{"compound": "Cd2SiGeP2Bi2", "space_group": "C2", "method": "DFT (r2SCAN)", "density [g/cm³]": 6.123, "mean distance to the nearest neighbour [Å]": 2.482, "lattice constant a [Å]": 8.566, "lattice constant b [Å]": 11.84, "lattice constant c [Å]": 5.886, "β of the conventional cell [°]": 133.0}
{"compound": "NaBeSb", "space_group": "P63/mmc", "measured": "density 3.71 g/cm³ (Ni2In type, directly measured density), a = 4.144, c = 9.32 Å (single crystal, powder and single-crystal diffraction)", "method": "DFT (r2SCAN)", "density [g/cm³]": 3.674, "mean distance to the nearest neighbour [Å]": 2.714, "lattice constant a [Å]": 4.159, "lattice constant c [Å]": 9.277, "mean distance from the Sb site to its 3 nearest neighbours [Å]": 2.401}